Calculated properties

crystal	space group	case	observed	theory	remark	result
Sr2Au6Ge3	P31m	Zn substituting for Au (3-fold site), 1 in 18	-	DFT-r2SCAN	-	DOS within ~0.4 eV of E_F 0.368 states/eV per atom
MnFeAu4Pd3	Cm, monoclinic	-	-	BLYP	doubtful: it includes the strain energy of another functional's geometry	ΔE_f -0.04 eV atom⁻¹
LaScP	I4/mmm, tetragonal	(100) face, 8.3 Å thick film	-	DFT-r2SCAN	-	average nearest-neighbor distance ⟨d_NN⟩ 2.859 angstrom; film thickness measured between the outermost atomic centers 6.663 angstrom; minimum nearest-neighbour distance 2.681 angstrom
BaMn2Bi2	I4/mmm, tetragonal	(101) face, 12.9 Å thick film	-	HSEsol	not the ground state; doubtful: it includes the strain energy of another functional's geometry	surface energy γ 1.08 J/m^2
Nb3Ag2	Fmmm	-	-	DFT-HSE06	-	volume per atom 17.7 A^3/atom
NbMoN	P4/nmm, tetragonal	-	-	DFT-PBEsol	-	theoretical E_g 0.00 eV
ZrGeSeTe3	Cmc21, orthorhombic	atomically thin sheet, 1 layer thick	-	r²SCAN+D3(BJ)	-	ΔE_f -0.62 eV atom⁻¹
ordered HfS0.25Se1.75	P3m1, trigonal	neutral Se vacancy (V_Se) (site 4 of 7), 36-atom supercell, elemental reference states	-	r²SCAN+D3(BJ)	-	formation enthalpy 4.17 eV
BaSn2O3	C2/c, monoclinic	(110) face, 5.0 Å thick film	-	DFT-r2SCAN	-	surface energy γ 0.25 J/m^2
Be2Hf	P6/mmm	Li substituting for Be, 1 in 24	-	DFT-r2SCAN	-	DOS within ~0.4 eV of E_F 0.524 states/eV per atom
LiNbO3-type magnesium titanium trioxide	R3c, rhombohedral	Mn-on-Ti substitution (Mn_Ti), 12.5% Mn doping	-	DFT-HSE06	-	unit-cell parameter a 5.047 angstrom; lattice constant c 13.63 angstrom; mean distance between the dopant and its 3 nearest neighbours 1.844 angstrom; relative change in volume per atom -1.021 %
Y5Rh2Ag	Fmmm, orthorhombic	-	-	DFT-HSE06	-	DOS within ~0.4 eV of E_F 0.710 states/eV per atom
RaBe2P2	I4/mmm, tetragonal	(100) face, 5.6 Å thick film	-	BEEF-vdW	-	electron affinity 3.94 eV
cubic potassium metatantalate	-	S-on-O substitution (S_O), substituted fraction x = 1/24	-	r²SCAN+rVV10	-	energy of substitution 4.82 eV
TaW3N4	P-6m2, hexagonal	(11-20) face, 4.3 Å thick film	-	DFT-PBEsol	-	DOS within ~0.2 eV of E_F 0.648 states/eV per atom
HfSn2S4Se2	C2/m, monoclinic	atomically thin sheet, 2L	-	r²SCAN+rVV10	-	theoretical lowest direct band-gap energy E_dir 1.138 eV
YNbSi	I4/mmm, tetragonal	-	-	PBEsol+DMFT	-	theoretical E_g 0.00 eV
LiMgCl2Br	P21/m	-	-	HISS+SOC	-	average electron effective mass 0.37 m0
Gd2Nb2PO7	P1, triclinic	pair in the far arrangement	-	PET-OMat-S (machine-learned potential)	-	pair interaction energy (negative = attractive) -1.666 eV
Mo6SbAs	Pm-3	-	-	DFT (LDA)	-	volume per atom 15.2 A^3/atom
Ba2ZnO3	C2/c, monoclinic	Pt-on-Zn substitution (Pt_Zn), substituted fraction x = 1/4	-	DFT-PBEsol	-	energy of substitution 3.20 eV
Rh5Co8Ni3	P3m1, trigonal	-	-	DFT-r2SCAN	-	DOS within ~0.4 eV of E_F 0.932 states/eV per atom; DOS spin polarization near E_F -42.38 %; largest local spin magnetic moment μ_spin 2.017 Bohr magnetons
SrMg2Zn9	C2/m	neutral Zn vacancy (site 2 of 3), 36-atom cell, from the pure elements	-	r²SCAN+rVV10	-	formation enthalpy 0.45 eV
LaRu	P63/mmc	(11-20) surface, 9.7 Å film	-	DFT-PBEsol	-	surface energy γ 1.11 J/m^2
diarsenic triselenide (As2Se3)	Pnma, orthorhombic	-	As2Se3 (P21/c): formation enthalpy = -85.9 kJ/mol (at 298 K, by fluorine combustion calorimetry)	PET-OMat-S+D3(BJ) (machine-learned potential)	-	ΔE_f -0.10 eV atom⁻¹
BaIn2O4	P21/m, monoclinic	Tl-on-In substitution (Tl_In) (site 1 of 2), substituted fraction x = 1/8	-	r²SCAN+SOC	-	energy of substitution 2.72 eV
LaAg4Al2	I4/mmm	(100) surface, 10.4 Å film	-	MS-B86bl	doubtful: it includes the strain energy of another functional's geometry	surface energy γ 1.07 J/m^2
Sn2HgBi2	P-1	(100) surface, 4.4 Å film	-	SCAN+rVV10	-	theoretical E_g 0.00 eV
4H-cadmium dibromide	-	atomically thin sheet, 1 layer thick	-	rVV10	doubtful	direction-averaged hole mass m_h (harmonic mean) 0.892 m0
CaLaPd2As2	P-3m1	-	-	DFT-PBEsol	-	DOS within ~0.2 eV of E_F 0.322 states/eV per atom
CaNi2SiAs	I4mm, tetragonal	(100) face, 4.0 Å thick film	-	DFT-HSE06	-	work function 4.06 eV
Ti5Si3N	P63/mcm, hexagonal	neutral interstitial O (O_i), 36-atom host supercell	-	TM	-	DOS within ~0.4 eV of E_F 0.502 states/eV per atom